First-principles data

## Al2NP (P3m1, No. 156), +2.4% (0001) biaxial strain, out-of-plane dimension fixed
DFT-PBE results
lowest optical phonon at the zone centre (negative if imaginary): 145.0 cm⁻¹

## NbWCN (Pmma)
DFT-r2SCAN results
longest distance from W to its first shell of neighbours: 2.227 Å

## VSbO5 (Amm2, No. 38), sheared by +4.5% between the [001] and [010] axes
DFT (LDA) results
energy relative to the unstrained cell: 0.085 meV/atom
shear stress: 0.366 GPa

## Ag3Bi (Pm-3m)
BLYP results
calculated band gap: 0.00 eV

## Ta2W3N5 (Cm, No. 8), -1.5% biaxial strain parallel to (010)
MACE-MPA-0 (machine-learned potential) results
energy relative to the unstrained cell: 9.310 meV/atom
mean in-plane stress, positive in tension: -9.888 GPa

## RhCoAl2 (P4/mmm, No. 123)
DFT (LDA) results
density of states within about 0.2 eV of the Fermi level: 0.401 states/eV per atom
mean Fermi velocity: 3.332 10⁵ m/s
largest spin moment on one atom: 0.000 μB

## Pt2Bi (P4/nmm), on the lattice of Pt2Sb
DFT-PBE results
density of states within about 0.2 eV of the Fermi level: 0.463 states/eV per atom

## scandium monoarsenide (Fm-3m, No. 225), fixed ScSb cell
DFT-PBE results
Poisson's ratio (Hill average): 0.150
longitudinal speed of sound in a polycrystal: 4.246 km/s
transverse speed of sound in a polycrystal: 2.725 km/s
elastic Debye temperature: 302.5 K

## PbH2GeO4 (I-42d, No. 122), at a pressure of 6 GPa
DFT-PBEsol results
mean electron mass: 2.01 m_e

## In3Al3AsSb5 (Pm, No. 6)
DFT-PBEsol results
volume: 30.7 Å³/atom

## ordered CdTe0.25Se0.75 (P-43m, No. 215)
DFT-PBEsol results
shear modulus (Hill average): 14.69 GPa
Young's modulus (Hill average): 40.07 GPa
elastic constant C11: 60.52 GPa
elastic constant C12: 43.30 GPa
elastic constant C44: 21.01 GPa

## Sc5Ga2N7 (C2/m, No. 12)
PET-OMAD-S (machine-learned potential) results
remark: without LO-TO splitting
top optical phonon: 667 cm-1

## WSSe, 2D form, ε_biax = +1.2% in plane
GFN1-xTB (tight binding) results
remark: without LO-TO splitting
top optical phonon: 416 cm-1

## SnGeTe4, sheet
DFT (LDA) results
density of states within about 0.2 eV of the Fermi level: 0.639 states/eV per atom

## BeCdO2 (P3m1)
DFT-PBE results
volume: 11.4 Å³/atom

## HfGeSi4N8 (R3m), -3% biaxial strain in the (10-10) plane
DFT (LDA) results
mean electron mass: 0.40 m_e

## aluminium diboride (P6/mmm, No. 191), -4.5% biaxial strain parallel to (0001)
DFT-PBEsol results
lowest optical phonon at the zone centre (negative if imaginary): 345.8 cm⁻¹

## BiSbSTe2 (R3m)
optB88-vdW results
volume: 32.5 Å³/atom

## SiAs2CSe5 (P3m1, No. 156)
rev-vdW-DF2 results
volume: 20.1 Å³/atom

## rutile titanium(IV) oxide (P4_2/mnm, No. 136), +1.5% (001) biaxial strain, out-of-plane dimension fixed
DFT-PBEsol results
energy relative to the unstrained cell: 6.469 meV/atom
mean in-plane stress, positive in tension: 6.431 GPa

## YSc2InN4 (I-4m2, No. 119)
DFT-PBE results
calculated band gap: 0.76 eV

## α-trisilicon tetranitride, +2% biaxial strain parallel to (0001)
DFT-PBEsol results
volume: 10.9 Å³/atom
lab value: unstrained Si3N4 (P31c): volume = 10.49 Å³/atom (diffraction)

## Ag3TaSe2Te2 (Cmm2, No. 35)
DFT-PBEsol results
remark: doubtful
mean electron mass: 0.97 m_e

## caesium germanium chloride (R3m, No. 160)
DFT (LDA) results
bulk modulus: 21 GPa

## TaMoS3Te (P3m1, No. 156)
PBE+D3(BJ) results
volume: 19.5 Å³/atom

## cubic vanadium(IV) carbide
DFT-PBEsol results
density: 5.932 g/cm³
mean distance to the nearest neighbour: 2.065 Å
lattice constant a: 4.131 Å
mean distance from the V site to its 6 nearest neighbours: 2.065 Å
lab value: density = 5.8 g/cm³ (NaCl type, X-ray density), a = 4.173 Å (B1)

## SrPbTiSnO6 (P4/nmm)
MACE-MPA-0 (machine-learned potential) results
highest zone-centre vibration of the computed cell: 792.9 cm⁻¹
energy relative to the F-43m order: 3.476 meV/atom

## BO2N (Pmm2, No. 25), fixed BC2N cell
DFT-PBE results
density of states within about 0.2 eV of the Fermi level: 0.217 states/eV per atom
mean Fermi velocity: 2.691 10⁵ m/s

## ordered Ba0.5Sr0.5HfO3 (P4/mmm, No. 123), -1.5% biaxial strain parallel to (001)
HSE06@PBE results
calculated band gap: 5.44 eV

## OsPt2Ni (P4/mmm, No. 123)
PET-OMat-S (machine-learned potential) results
shear modulus (Hill average): 107.2 GPa
Young's modulus (Hill average): 282.9 GPa
elastic constant C11: 352.6 GPa
elastic constant C12: 218.8 GPa
elastic constant C13: 206.1 GPa
elastic constant C33: 383.1 GPa

## ordered TiGa0.25Al0.75 (Pmmm, No. 47)
DFT-PBE results
density of states at the Fermi level: 0.874 states/eV per atom
shear modulus (Hill average): 69.82 GPa
Young's modulus (Hill average): 174.2 GPa

## MoSSe, sheet
DFT-PBE results
mean distance to the nearest neighbour: 2.459 Å
height between the outermost atoms: 3.233 Å
lattice constant a: 3.250 Å
mean distance from the Mo site to its 6 nearest neighbours: 2.478 Å